ZnSnGePAs [P1] by DFT-PBEsol -> volume 21.5 Å³ per atom
alpha-nickel(II) molybdate [C2/m], +0.8% equibiaxial strain in (100) by DFT-r2SCAN -> volume 12.2 Å³ per atom
Fe6Al5Ga3 [Pm] by DFT-HSE06 -> net moment 0.94 μB per atom
Ga₄AlBAs₆ [P3m1], fixed Ga₄AlBP₆ cell by PET-OMat-S (machine-learned potential) -> shear modulus (Hill average) 39.96 GPa, Young's modulus (Hill average) 107.9 GPa, elastic constant C11 179.6 GPa, elastic constant C12 90.70 GPa, elastic constant C13 82.08 GPa, elastic constant C33 216.3 GPa
SnTe₂ (tin ditelluride) [P6₃mc], -3% equibiaxial strain in (0001) by DFT (LDA) (remark: doubtful: it relaxed to a cell whose proportions differ from the given one's by over 8%) -> density of states within about 0.2 eV of the Fermi level 0.549 states/eV per atom, energy relative to the unstrained cell 10.74 meV/atom, mean in-plane stress, positive in tension -1.969 GPa
MoCu₃Se₄ [P-43m] by DFT-PBEsol (remark: without LO-TO splitting) -> top optical phonon 288 cm⁻¹
ZnSnO₃ (zinc tin trioxide) [R32], fixed ZnPbO₃ cell by DFT-r2SCAN -> bulk modulus 114 GPa
NaLiNb2Se4 [P-3m1] by DFT-PBEsol -> lowest optical phonon at the zone centre (negative if imaginary) 44.01 cm⁻¹, mean electronic relative permittivity 12.64, long-wavelength refractive index (mean over directions) 3.555
C₇H₄BrNS [P2₁] by MS1 (remark: doubtful: it includes the strain energy of another functional's geometry) -> energy of formation 0.03 eV per atom
Ba2ScTaO6 [P4/mmm] by DFT (LDA) -> calculated band gap 1.02 eV [expt.: Ba2ScTaO6 (Fm-3m): band gap 4.66 eV (powder, diffuse reflectance)]
NbCo₃NiAg [R3m], at 2 GPa by DFT-r2SCAN -> density of states within about 0.2 eV of the Fermi level 0.796 states/eV per atom, spin polarisation near the Fermi level -32.14 %, largest spin moment on one atom 1.639 μB
K3SeO4F [P-43m] by DFT-PBEsol -> volume 18.5 Å³ per atom